Calculated properties

MoAg in Cmmm, +2.4% (010) biaxial strain by PW91 (remark: doubtful: it relaxed to a cell whose proportions differ from the given one's by over 8%) -> density of states within about 0.2 eV of the Fermi level 0.696 states/eV per atom, mean Fermi velocity 5.242 10⁵ m/s, energy relative to the unstrained cell 8.561 meV/atom, mean in-plane stress, positive in tension 3.252 GPa
TiWAl6 in P4/mmm by EAM (force field) (remark: doubtful: it relaxed to a cell whose proportions differ from the given one's by over 8%) -> elastic constant C44 32.22 GPa, Poisson's ratio (Hill average) 0.362, longitudinal speed of sound in a polycrystal 4.893 km/s, transverse speed of sound in a polycrystal 2.278 km/s, elastic Debye temperature 298.0 K
SnZrTiS6, freestanding sheet by PW91 -> computed band gap 0.44 eV
Mg2PdZn in P4/mmm, -0.5% strain applied along the [001] axis by DFT (PBE) -> volume 17.0 Å³ per atom
Nb3Al3C5 in P63/mmc by r2SCAN meta-GGA -> volume 11.2 Å³ per atom
half-Heusler NiMnSb by CHGNet 0.3.0 (machine-learned potential) -> shear modulus (Hill average) 24.98 GPa, Young's modulus (Hill average) 68.50 GPa, elastic constant C11 124.3 GPa, elastic constant C12 70.90 GPa, elastic constant C44 23.90 GPa, Poisson's ratio (Hill average) 0.371
zinc blende boron phosphide in F-43m, +1.2% (110) biaxial strain by DFT (PBEsol) -> computed smallest direct gap 3.117 eV [experiment: BP (F-43m): smallest direct gap 4.25 eV (film, photo- and electroreflectance)]
Pb2TiSnO6 in Pmm2, +2.4% biaxial strain in the (001) plane by PBE0 -> computed smallest direct gap 4.014 eV
IrPtGe2 in Pmn21, -1.6% (001) biaxial strain by r2SCAN meta-GGA -> density of states within about 0.2 eV of the Fermi level 0.135 states/eV per atom, energy relative to the unstrained cell 8.547 meV/atom, mean in-plane stress, positive in tension -5.366 GPa
cubic SrNbO3 by revTPSS -> density of states within about 0.2 eV of the Fermi level 0.241 states/eV per atom
La2NiAlO6 in C2/m by RPBE -> largest spin moment on one atom 0.797 μB
Ti2SiGe in P-6m2, -2% (11-20) biaxial strain by DFT-LDA -> mean Fermi velocity 3.158 10⁵ m/s, energy relative to the unstrained cell 5.568 meV/atom, mean in-plane stress, positive in tension -2.482 GPa
CuAlSSe in Pmm2 by rSCAN -> computed band gap 1.53 eV
CsTeSeO6 in Imma by SevenNet-l3i5 (machine-learned potential) -> lowest optical phonon at the zone centre (negative if imaginary) -61.85 cm⁻¹
HfZr2TaSi4 in Pmmm, at 1.5 GPa by DFT (PBEsol) -> density of states within about 0.2 eV of the Fermi level 0.494 states/eV per atom
Fe3Pd in R-3m by MACE-MPA-0 (machine-learned potential) -> volume 13.1 Å³ per atom [experiment: Fe3Pd (Pm-3m): volume 13.91 Å³/atom (diffraction)]
SnSi3Ge4 in Pmm2 by DFT (PBE) -> volume 23.8 Å³ per atom
SnSi4Ge5 in I-4, -1.6% strain applied along the [001] axis by DFT (PBEsol) (remark: doubtful: the gap is so narrow that the bands may be inverted) -> mean electron mass 0.26 electron masses
Ba2CrSn2O8 in P4bm by PBE+U -> lattice constant a 9.059 Å, lattice constant c 5.850 Å
LiScSTe in Pmm2 by DFT (PBE) -> energy of formation -1.32 eV per atom
CrFeNi2P2 in P-62m, +3% biaxial strain in the (0001) plane by DFT (PBE) -> volume 11.6 Å³ per atom
RhNiAl2 in P4/mmm, +1.2% strain applied along the [001] axis by DFT (PBE) -> lattice constant a 2.946 Å, lattice constant c 5.941 Å, density 6.942 g/cm³, mean distance to the nearest neighbour 2.541 Å, shortest distance from Rh to its first shell of neighbours 2.594 Å, longest distance from Rh to its first shell of neighbours 2.594 Å
Ag2CuAl in P2/m by PET-MAD-S 1.6 (machine-learned potential) -> volume 15.2 Å³ per atom
Cd6SeTe5 in Cmmm by PET-MAD-S 1.6 (machine-learned potential) -> energy of formation -0.45 eV per atom